First-principles data

When indium monosulfide in C2/m, no. 12 (+1% biaxial strain in the (001) plane) is calculated with rev-vdW-DF2, the computed minimum vertical band gap is 1.228 eV. In experiments on unstrained InS (β, orthorhombic), the smallest direct gap is 2.58 eV.

We ran DFT-PBEsol on tantalum in Fm-3m, no. 225 and found that its density of states N(E) averaged over approximately E_F ± 0.2 eV is 1.196 states/eV per atom and its average v_F is 5.744 10⁵ m/s.

When Zr3Sn3N8 in R-3m, no. 166 is calculated with GLLB-SC, the CBM effective mass is 0.32 m_e.

When ordered CdSe0.25Te0.75 in Cm, no. 8 (+1.2% biaxial strain in the (100) plane) is calculated with Stillinger-Weber (force field), the atomic volume is 32.8 Å3/atom.

We ran DFT-PBE on In3AlN4 in C2/m (-1% uniaxial strain along [010]) and found that its lattice parameter a is 10.73 Å, its b-axis length is 3.188 Å, its lattice parameter c is 5.632 Å, its ρ is 7.478 g cm⁻³, its nearest-neighbor distance averaged over all atoms is 2.205 Å and its shortest In–neighbor distance in the first coordination shell is 2.270 Å.

When Al6N3PAs2 in Cm, no. 8 is calculated with r²SCAN+rVV10, the computed band gap is 0.44 eV.

We ran revTPSS on Al5PAs2Sb2 in R3m, no. 160 (remark: doubtful: it includes the strain energy of another functional's geometry) and found that its formation energy per atom is -0.28 eV atom⁻¹.

We ran DFT (r2SCAN) on Hf2TaNbC4 in C2/m, no. 12 (-3% biaxial strain in the (001) plane) and found that its atomic volume is 11.2 Å3/atom.

We ran DFT (r2SCAN) on ordered In0.5Ga0.5Bi in P4/mmm, no. 123 and found that its ρ is 9.104 g cm⁻³, its nearest-neighbor distance averaged over all atoms is 3.263 Å, its lattice parameter a is 3.937 Å, its lattice parameter c is 7.089 Å and its average nearest-neighbor distance at the 9-coordinate Bi site is 3.297 Å.

When CuZrWO6 in P42nm, no. 102 is calculated with PBE+U, the computed band gap is 1.27 eV.

We ran DFT-PBEsol on cuprite cuprous oxide (remark: without LO-TO splitting) and found that its ω_max(Γ) is 664 1/cm. When Cu2O (Pn-3m) is measured, the highest zone-centre phonon is 605 cm⁻¹ (cuprite, single crystal, infrared reflectance with Kramers-Kronig transformation).

When D019 V3Sn is calculated with MS2, the density of states N(E) averaged over approximately E_F ± 0.2 eV is 1.113 states/eV per atom.